With DFT (r2SCAN), we obtain for Rb4Nb9O16 (Cm) a B0 of 121 GPa.
With DFT (r2SCAN), we obtain for 27H-SiC (P3m1) a ρ of 3.21 g/cc, an energy relative to the most stable decomposition products of 30 meV/atom and an atomization energy per atom of 6.41 eV per atom. In the lab, SiC (4H, P63mc) shows a density of 3.2 g/cm³. In the lab, SiC (zinc blende, F-43m) shows a cohesive energy of 1185 kJ/mol.
With DFT (r2SCAN), we obtain for Ti4Pt2CN2 (P-3m1) a B0 of 237 GPa.
Calculations on Co2IrPd4 (Amm2) with DFT (r2SCAN) yield a highest magnetic moment on any atom of 2.27 μ_B, a saturation magnetization of 0.78 T, a magnitude of the spin polarization at the Fermi level of 54 % and an E(lowest non-FM order) − E(FM) of 7 meV per magnetic atom.
Calculations on Bi4Ti3O12 (I-43d) with DFT (r2SCAN) yield a volume per atom of 17 Å^3/atom. In experiments on Bi4Ti3O12 (Fmmm), the volume is 12.97 Å³/atom (diffraction).
With DFT (r2SCAN), we obtain for Sr4UON4 (I4/m) a calculated smallest direct gap of 1.78 eV.
Calculations on Sc2TaS6 (C2/m) with r2SCAN+D4 yield a formation energy per atom of -1.5 eV per atom.
With r2SCAN+rVV10, we obtain for In5Te (P-3m1) a volume per atom of 28 Å^3/atom.
With rev-vdW-DF2, we obtain for Sn2SeI2 (R-3m) a ρ of 5.42 g/cc and an energy relative to the most stable decomposition products of 13 meV/atom.
With DFT (r2SCAN), we obtain for the (111) facet of alpha-Fe6Ga5 a γ_surf of 1.6 J/m^2.
Calculations on cubic SrTiO3 (Pm-3m) with DD-r2SCANH with spin-orbit coupling yield a difference between the lowest direct and fundamental band gaps (E_dir − Eg) in DD-r2SCANH of 0.35 eV.
Calculations on ordered Hg0.5Cd0.25Zn0.25S (Pmm2) with DFT (r2SCAN) yield a B0 of 63 GPa.
With DFT (r2SCAN), we obtain for Ca7GdF16 (P-6m2) a ρ of 4.08 g/cc, an energy relative to the most stable decomposition products of 242 meV/atom and a DOS at EF of 0.27 per eV per atom.
With r2SCAN+rVV10, we obtain for the (011) facet of As4S3 (Pnma) a γ_surf of 0.1 J/m^2.
With DFT (r2SCAN), we obtain for Ti2IrO6 (Pmma) a volume per atom of 10 Å^3/atom.
With DFT (r2SCAN), we obtain for ZnBeF4 (P3121) a rigidity modulus of 6 GPa and a Young's modulus of elasticity of 17 GPa.